Computed values

compound & space group & system & method & remark & result & measured \\
\hline
Ti$_2$VAu intermetallic & P4$_2$/mmc & - & hybrid DFT (HSE06) & - & density of electronic states g(E) within roughly 0.4 eV on either side of the Fermi level 0.681 states/eV per atom & - \\
Pd$_3$Au$_2$SnAs$_2$ (palladium gold tin arsenide) & Cm & - & DFT (PBEsol) & - & heat of formation -0.22 eV atom⁻¹ & - \\
Y$_5$SbBi$_4$ & Immm & (1 0 0) slab, t$_{film}$ = 8.8 Å & r2SCAN+SOC & doubtful: it includes the strain energy of another functional's geometry & surface energy γ 1.02 J/m² & - \\
ordered SnSSe$_{0.5}$Te$_{0.5}$ & Pm & nanosheet, 1L & rev-vdW-DF2 & - & energy of cleavage 0.30 J/m² & - \\
ditantalum silicide & I4/mcm & (1 0 0) slab, t$_{film}$ = 15.3 Å & hybrid DFT (HSE06) & doubtful: it includes the strain energy of another functional's geometry & surface energy γ 3.52 J/m² & - \\
In$_4$NP$_2$As & Amm2 & neutral point defect O$_{\mathrm{i}}$, pure-element reservoirs, 32-atom supercell & PBEsol+D3(BJ) & doubtful: it includes the strain energy of another functional's geometry & formation energy -1.75 eV & - \\
MgLu$_2$Ge$_2$ (magnesium lutetium germanide) & P4/mbm & (1 0 0) slab, t$_{film}$ = 7.1 Å & optB88-vdW & doubtful & density of electronic states g(E) within roughly 0.2 eV on either side of the Fermi level 0.401 states/eV per atom & - \\
ordered AlSiTe$_{0.75}$Se$_{0.25}$ & Pm & - & rev-vdW-DF2 & - & heat of formation -0.31 eV atom⁻¹ & - \\
SrCaNF & R3m & (11-20) surface, 9.0 Å film & sX-LDA & - & calculated direct band gap 1.027 eV & - \\
GeBi$_4$STe$_6$ & P$\bar{3}$m1 & point defect Se$_{\mathrm{Te}}$ (site 3 of 3), 1/18 substitution & r2SCAN+rVV10 & - & a-axis length 4.291 angstrom; lattice constant c 24.05 angstrom; mean distance between the dopant and its 6 nearest neighbours 3.021 angstrom; change in cell volume per atom -0.694 % & - \\
lithium metagallate & I$\bar{4}$2d & (1 1 0) slab, t$_{film}$ = 6.3 Å & r2SCAN+D3(BJ)-ATM & - & E$_{vac}$ − E$_{VBM}$ 6.54 eV & - \\
Sc$_5$In$_2$Al intermetallic & I4/mmm & (1 0 0) slab, t$_{film}$ = 4.5 Å & DFT (PBEsol) & - & vacuum work function 3.27 eV & - \\
Cs$_2$CaCdI$_6$ (cesium calcium cadmium iodide) & P$\bar{3}$m1 & (10$\bar{1}$0) slab, t$_{film}$ = 7.1 Å & r2SCAN+D4 & - & surface energy γ 0.11 J/m² & - \\
plutonium monosilicide & Pnma & - & PBEsol+SOC & - & magnetic moment per atom 2.58 Bohr magnetons per atom & saturation moment per atom = 0.165 μB (saturation magnetisation) \\
Mg4PdZn2 & R-3m & - & DFT (PBEsol) & - & elastic stiffness constant C$_{33}$ 103.1 GPa; elastic stiffness constant C$_{44}$ 22.55 GPa; Poisson's ratio (Voigt–Reuss–Hill average) 0.327; polycrystalline longitudinal sound velocity 4.441 km/s; polycrystalline shear wave velocity 2.252 km/s; θ$_D$ from elastic constants 285.5 K & - \\
Sc$_6$ZrS$_8$ (scandium zirconium sulfide) & Fm$\bar{3}$m & neutral point defect V$_{\mathrm{Sc}}$, 30-atom supercell & DFT (PBEsol) & - & density of electronic states g(E) within roughly 0.4 eV on either side of the Fermi level 0.432 states/eV per atom & - \\
Au$_4$Ag$_3$Sn$_2$ intermetallic & C2/m & - & hybrid DFT (HSE06) & doubtful: it includes the strain energy of another functional's geometry & heat of formation -0.06 eV atom⁻¹ & - \\
Fe$_4$Co$_3$Ni intermetallic & R$\bar{3}$m & neutral point defect Fe$_{\mathrm{Co}}$ (site 2 of 2), pure-element reservoirs, 32-atom supercell & DFT (r2SCAN) & - & formation energy 0.17 eV & - \\
ordered GeMgS$_{1.5}$Te$_{0.5}$ & Cm & - & hybrid DFT (HSE06) & - & a-axis length 13.35 angstrom; lattice parameter b 3.846 angstrom; lattice constant c 6.778 angstrom; ρ$_{calc}$ 4.015 g/cm³; mean NN distance 2.510 angstrom; lattice angle β of the conventional cell 97.05 ° & - \\
MoCoNi$_2$ intermetallic & - & thin (001)-oriented layer, t$_{film}$ ≈ 8 Å, surface ∥ parent {0001}_hex, Ag replacing the outermost Co & DFT (r2SCAN) & - & vacuum work function 4.78 eV & - \\
Mg$_2$TiGa intermetallic & P4/mmm & neutral point defect V$_{\mathrm{Ti}}$, pure-element reservoirs, 32-atom supercell & DFT (PBEsol) & - & formation energy 1.20 eV & - \\
Mg3Y2Cu & P63/mmc & (10-10) surface, 10.2 Å film & DFT (r2SCAN) & - & vacuum work function 3.35 eV & - \\
Ta$_3$VN$_4$ (tantalum vanadium nitride) & P$\bar{6}$m2 & - & SG4 & - & elastic stiffness constant C$_{44}$ 248.1 GPa; Poisson's ratio (Voigt–Reuss–Hill average) 0.213; polycrystalline longitudinal sound velocity 7.224 km/s; polycrystalline shear wave velocity 4.364 km/s; θ$_D$ from elastic constants 663.8 K & - \\
TaFe$_2$Pt intermetallic & I$\bar{4}$m2 & (1 0 0) slab, t$_{film}$ = 5.6 Å & DFT (r2SCAN) & doubtful: it includes the strain energy of another functional's geometry & surface energy γ 2.68 J/m² & - \\
ordered In$_{0.5}$Ga$_{0.5}$P & P1 & point defect Zn$_{\mathrm{Ga}}$ (site 2 of 2), 1/8 substitution & DFT (PBEsol) & - & substitutional energy 0.88 eV & - \\
BaSiTe3 & P-1 & (100) surface, 11.3 Å film & PBEsol+D3(BJ) & - & calculated direct band gap 1.183 eV & - \\
Sr$_3$Au$_6$Zn$_3$Al$_2$Ga & F222 & - & DFT (r2SCAN) & - & density of electronic states g(E) within roughly 0.4 eV on either side of the Fermi level 0.438 states/eV per atom; formation energy referenced to the I$\bar{4}$m2 phases of SrAu$_2$ZnGa and SrAu$_2$ZnAl -1.210 meV atom⁻¹ & - \\
Ti$_2$NiAs (titanium nickel arsenide) & P2$_1$/m & (0 1 0) slab, t$_{film}$ = 3.6 Å & hybrid DFT (HSE06) & - & density of electronic states g(E) within roughly 0.2 eV on either side of the Fermi level 0.651 states/eV per atom & - \\
SrLaAgS2Te & Cmcm & - & DFT (PBEsol) & - & heat of formation -1.51 eV atom⁻¹ & - \\
MnFe$_3$PtNi$_3$ intermetallic & P4mm & (1 1 0) slab, t$_{film}$ = 7.3 Å & WC & - & density of electronic states g(E) within roughly 0.2 eV on either side of the Fermi level 0.924 states/eV per atom; spin polarization P close to the Fermi level -55.08 %; highest spin magnetic moment among all atomic sites 4.145 Bohr magnetons & - \\
Ti$_2$Co$_6$B (titanium cobalt boride) & Fm$\bar{3}$m & - & PET-OMat-S (machine-learned potential) & - & frequency of the lowest Γ-point optical mode (negative values denote imaginary frequencies) 141.8 cm^-1 & - \\
MoFePtNi intermetallic & I$\bar{4}$m2 & - & DFT (PBEsol) & - & volume per atom 12.8 A^3/atom & - \\